Computed values

| Crystal | Symmetry | System | measured | Method | Remark | Result |
|---|---|---|---|---|---|---|
| CoPdNiSi$_{6}$ | #44 | under uniaxial strain of -0.8% in the [010] direction | - | DFT (PBEsol) | - | volume per atom 13.6 Å³ per atom |
| SnO2 | P42/mnm | on the lattice of TiO2 | unstrained SnO2 (tetragonal, P42/mnm): band gap 3.6 eV | hybrid DFT (HSE06) | - | theoretical bandgap 4.50 eV |
| Pt3PdGe2Si2 | Pm | +1.6% uniaxial strain along [100] | - | DFT (PBEsol) | - | theoretical bandgap 0.00 eV |
| InIO$_{3}$ | #182 | cell parameters taken from LiIO$_{3}$ | - | DFT (PBE) | - | theoretical bandgap 0.00 eV |
| PbZrO3 | Amm2 | -2% uniaxial strain along [010] | unstrained PbZrO3 (Amm2): volume 14.36 Å³/atom (diffraction) | DFT (PBE) | - | volume per atom 14.9 Å³ per atom |
| Mg$_{2}$ScVO$_{6}$ | #9 | - | - | PET-OMat-S (machine-learned potential) | without LO-TO splitting | highest Γ-point phonon frequency 818 cm⁻¹ |
| LiVF$_{3}$ | #194 | - | - | hybrid DFT (HSE06) | not the ground state | magnetic moment 0.60 μB per atom |
| Cd4ZnSe5 | Imm2 | - | - | DFT (r2SCAN) | - | volume per atom 27.5 Å³ per atom |
| W2TeO9 | Cmmm | - | - | MACE-MPA-0 (machine-learned potential) | - | bulk elastic modulus 149 GPa |
| MgCdZnSe$_{3}$ | #156 | - | - | DFT (PBEsol) | without LO-TO splitting | highest Γ-point phonon frequency 298 cm⁻¹ |
| ScPdZnAl | #216 | - | - | PW91 | - | volume per atom 16.3 Å³ per atom |
| YGa$_{3}$ | #221 | cell parameters taken from YAl$_{3}$ | - | PET-OMat-S (machine-learned potential) | - | shear modulus (VRH average) 34.74 GPa; VRH Young's modulus 88.41 GPa; elastic stiffness c11 113.3 GPa; elastic stiffness c12 40.49 GPa; elastic stiffness c44 33.65 GPa; Hill-averaged Poisson ratio 0.273 |